{"compound": "ZrSiC2", "space_group": "P3m1", "method": "PBE", "calculated E_g [eV]": 1.11}
{"compound": "Sn2S3Se", "space_group": "P3m1, trigonal", "method": "GW (G0W0 from PBEsol)", "calculated E_g [eV]": 1.16}
{"compound": "Ag4WO4", "space_group": "I4/mmm, tetragonal", "method": "r2SCAN", "calculated E_g [eV]": 1.19}
{"compound": "Sn3GeSi", "space_group": "R3m, rhombohedral", "method": "vdW-DF-cx", "calculated E_g [eV]": 0.00}
{"compound": "HfSiC2", "space_group": "P63mc, hexagonal", "method": "PBE0", "calculated E_g [eV]": 2.47}
{"compound": "h-boron nitride", "system": "-1.2% equibiaxial strain in (0001)", "observed": "unstrained BN (hexagonal, P63/mmc): band gap 6.4 eV (approximate)", "method": "rVV10", "calculated E_g [eV]": 3.65}
{"compound": "CdZn2S3", "space_group": "P3m1", "system": "-2.4% biaxial strain in the (0001) plane", "method": "GW (G0W0 from PBEsol)", "calculated E_g [eV]": 2.15}
{"compound": "AgCo3", "space_group": "Pm-3m, cubic", "method": "r2SCAN", "calculated E_g [eV]": 0.00}
{"compound": "Pb4Sb2S5Te2", "space_group": "R-3m, rhombohedral", "system": "uniaxial strain ∥ [1-100]: -2.4%", "method": "HSE06", "calculated E_g [eV]": 0.63}
{"compound": "B2 RuTi", "observed": "band gap 0 eV (B2, a metal, no gap)", "method": "PBEsol+SOC", "calculated E_g [eV]": 0.00}
{"compound": "cubic calcium ruthenium trioxide", "system": "with the lattice vectors of SrRuO3", "observed": "unstrained CaRuO3 (Pnma): band gap 0 eV (a metal, no gap)", "method": "PBEsol", "calculated E_g [eV]": 0.00}
{"compound": "PbGeSe2Te", "system": "sheet", "method": "HSE06", "calculated E_g [eV]": 0.00}
{"compound": "Pb2TiSnO6", "space_group": "Pmm2", "method": "HSE06", "calculated E_g [eV]": 3.47}
{"compound": "ScInN2", "space_group": "R-3m, rhombohedral", "system": "-1% equibiaxial strain in (0001)", "method": "PBE", "calculated E_g [eV]": 0.95}
{"compound": "InBP2", "space_group": "R3m, rhombohedral", "system": "-1.2% equibiaxial strain in (0001)", "method": "PBE+D4", "calculated E_g [eV]": 0.00}
{"compound": "Pt2CuAl5", "space_group": "Pm, monoclinic", "system": "biaxially strained by +3% in the (010) plane, cell otherwise fixed", "method": "PBEsol", "calculated E_g [eV]": 0.00}
{"compound": "Sb4S2TeSeI4", "space_group": "Pm, monoclinic", "system": "+2.4% shear deformation between [010] and [100]", "method": "PBEsol", "calculated E_g [eV]": 1.05}
{"compound": "chalcopyrite BeGeP2", "system": "uniaxial strain ∥ [001]: +3%", "method": "GW (G0W0 from PBE)", "calculated E_g [eV]": 1.50}
{"compound": "cubic BAs", "space_group": "F-43m", "system": "+3.38% shear strain between [110] and [001]", "observed": "unstrained BAs (cubic, F-43m): band gap 1.81 eV", "method": "HSE06", "calculated E_g [eV]": 1.71}
{"compound": "Al2SeS", "space_group": "Pmn21, orthorhombic", "method": "r2SCAN", "calculated E_g [eV]": 2.06}
{"compound": "A15 Nb3Bi", "observed": "band gap 0 eV (A15, a metal, no gap)", "method": "PBEsol", "calculated E_g [eV]": 0.00}
{"compound": "Ti3MoSi3Ge", "space_group": "Pmm2, orthorhombic", "system": "-2.4% equibiaxial strain in (001)", "method": "LDA", "calculated E_g [eV]": 0.00}
{"compound": "Sn4S2TeSe", "space_group": "Pm, monoclinic", "system": "+2.4% equibiaxial strain in (001)", "method": "HSE06@PBE", "remark": "doubtful: the step to a band edge, which was taken from another method's bands, may not hold here", "calculated E_g [eV]": 1.20}
{"compound": "AuIn2", "space_group": "Fm-3m", "system": "+0.5% biaxial strain in the (001) plane", "observed": "unstrained AuIn2 (Fm-3m): band gap 0 eV (a metal, no gap)", "method": "PBEsol", "calculated E_g [eV]": 0.00}
{"compound": "W2TiVS8", "space_group": "Cmm2", "method": "LAK", "calculated E_g [eV]": 0.00}
{"compound": "GaAlPSb", "space_group": "P3m1, trigonal", "system": "+3.38% shear deformation between [1-100] and [0001]", "method": "WC", "calculated E_g [eV]": 0.00}
{"compound": "GeSi2O6", "space_group": "C2, monoclinic", "system": "+2.4% equibiaxial strain in (001)", "method": "PBEsol", "calculated E_g [eV]": 4.36}
{"compound": "TiNbRu4Al2", "space_group": "Pmm2, orthorhombic", "method": "r²SCAN+rVV10", "calculated E_g [eV]": 0.00}
{"compound": "AlIn4GaTe3Se3", "system": "2D form, in-plane ε_xx = ε_yy = -1.5%", "method": "HSE06@PBE", "calculated E_g [eV]": 2.48}
{"compound": "GaAl2As3", "space_group": "Imm2, orthorhombic", "method": "LDA", "calculated E_g [eV]": 1.30}
{"compound": "In3GaSe3S", "space_group": "P3m1", "system": "+0.5% biaxial strain in the (0001) plane", "method": "PBE0@PBE", "calculated E_g [eV]": 1.61}
{"compound": "ZrTi2NbSi8", "space_group": "Pm, monoclinic", "system": "uniaxial strain ∥ [100]: +1%", "method": "r2SCAN", "calculated E_g [eV]": 0.00}